First-principles data

DFT-r2SCAN predicts that SrMgAu2Ga2 (space group P-3m1) has a volume per atom of 21.4 Å³ per atom. DFT-r2SCAN predicts that La2Ni2Al (space group P4/mbm) has a volume per atom of 21.3 Å³ per atom. DFT-r2SCAN predicts that CeIrAlH2 (space group P63/mmc) has a volume per atom of 13.9 Å³ per atom. r2SCAN+rVV10 gives C24H28N4O14 (space group P1) a volume per atom of 8.6 Å³ per atom. DFT-r2SCAN gives Zr2Ti3Co2 (space group C2/m) a volume per atom of 16.7 Å³ per atom. r2SCAN+rVV10 gives BaAg2SiSe2S2 (space group Fmm2) a volume per atom of 24.1 Å³ per atom. DFT-r2SCAN gives Ti5Rh3 (space group P4/mmm) a volume per atom of 15.1 Å³ per atom. r2SCAN+rVV10 gives RuTe8Cl2 (space group C2/c) a volume per atom of 29.5 Å³ per atom. DFT-r2SCAN predicts that RhPd3B2 (space group C2/m) has a volume per atom of 12.5 Å³ per atom. DFT-r2SCAN predicts that LaFeSi (space group P4/nmm) has a volume per atom of 20.7 Å³ per atom. r2SCAN+U+rVV10 predicts that Cr2MoO8 (space group Cm) has a volume per atom of 13.2 Å³ per atom. DFT-r2SCAN gives Na3B20 (space group Cmmm) a volume per atom of 9.5 Å³ per atom. Measurements on Na3B20 (Cmmm) find a volume of 9.62 Å³/atom (diffraction).